cubic BaZrO3 in Pm-3m
functional: SevenNet-l3i5 (machine-learned potential)
volume: 15.4 Å³ per atom
experimental value: volume 14.73 Å³/atom (diffraction)

orthorhombic La4SOSe4 in #38
functional: DFT-LDA
volume: 24.9 Å³ per atom

tetragonal NbRh5In4 in #123
functional: MACE-MPA-0 (machine-learned potential)
volume: 16.9 Å³ per atom

monoclinic BaSr2TeS2 in #9
functional: HSE12s
volume: 32.7 Å³ per atom

tetragonal Ag2AuVTe4 in #111
functional: DFT-LDA
volume: 28.7 Å³ per atom

orthorhombic MnFePd3Ni3 in #47
functional: DFT (PBEsol)
volume: 12.5 Å³ per atom

Y3Pd2Zn in P-3m1
functional: r²SCAN+rVV10
volume: 21.5 Å³ per atom

rhombohedral CdAt2 in #166
functional: DFT-LDA
volume: 37.0 Å³ per atom

monoclinic Co4Ge6SnSi in #8
functional: DFT (PBEsol)
volume: 14.4 Å³ per atom

tetragonal Ta2VMo3 in #123
functional: r2SCAN meta-GGA
volume: 15.9 Å³ per atom

tetragonal Hf2Cu2SnSiAs2 in #115
functional: DFT (PBEsol)
volume: 16.5 Å³ per atom

orthorhombic Ir4PtCu in #38
functional: vdW-DF-cx
volume: 14.0 Å³ per atom